Computed values

PtRuNi2Si4 (Pm, No. 6) by PBE -> lattice constant a 5.453 Å, lattice constant b 3.190 Å, lattice constant c 6.179 Å, density 8.124 g/cm³, mean distance to the nearest neighbour 2.361 Å, β of the conventional cell 90.45 °
ordered In0.5Ga0.5S0.5Se0.5, ultrathin sheet, 2L, θ = 180°, S atop Se by LDA (remark: doubtful) -> electron affinity 4.4 eV
anatase TiO2 (I41/amd) by PBEsol -> volume 11 Å³/atom [measured: volume 11.37 Å³/atom (298 K, diffraction)]
platinum dioxide (PtO2), ultrathin sheet, 2L, θ = 0°, O aligned over a deeper O atom by rSCAN -> ionization potential 7.4 eV
ordered Na2Si0.5Ge0.5O3 (Cm, No. 8), 2/2 superlattice by MACE-MPA-0 (machine-learned potential) -> formation energy -2.2 eV/atom
ordered Hg0.5Zn0.5Se0.5Te0.5 (P3m1, No. 156) by Stillinger-Weber (force field) -> volume 28 Å³/atom
CoPtNi2Cu2 (P3m1), 1 + 1 superlattice by EAM (force field) -> shear modulus (Hill average) 57.45 GPa, Young's modulus (Hill average) 153.4 GPa, elastic constant C11 254.0 GPa, elastic constant C12 119.8 GPa, elastic constant C13 95.17 GPa, elastic constant C33 265.5 GPa
cobalt(II) iodide (CoI2), ultrathin sheet, bilayer, 180° twist, I on top of I by rev-vdW-DF2 -> work function 4.8 eV
Al2PBr (Pmn2_1, No. 31) by PBE+D3 (remark: doubtful: it includes the strain energy of another functional's geometry) -> formation energy -0.4 eV/atom
ordered CdS0.5Te0.5 (P-4m2, No. 115) by Stillinger-Weber (force field) -> volume 29 Å³/atom
hexagonal yttrium oxide (P-3m1, No. 164) by GW (G0W0@PBE) -> theoretical band gap 5.9 eV [measured: Y2O3 (cubic, Ia-3): band gap 5.6 eV]
InSe, sheet, two layers, turned 180°, Se over In by HSE06@PBE -> theoretical smallest direct gap 1.717 eV
rocksalt aluminum phosphide by LDA -> volume 16 Å³/atom
ordered Cd0.75Hg0.25Se0.5Te0.5 (P3m1, No. 156) by PBEsol -> formation energy -0.4 eV/atom
Sb2Se2Te, ultrathin sheet by LDA -> ionization potential 5.6 eV
VSnSe2S2 (P3m1, No. 156), 2/2 superlattice by r²SCAN+rVV10 -> density of states within about 0.4 eV of the Fermi level 0.423 states/eV per atom, spin polarisation near the Fermi level 71.50 %, largest spin moment on one atom 1.384 μB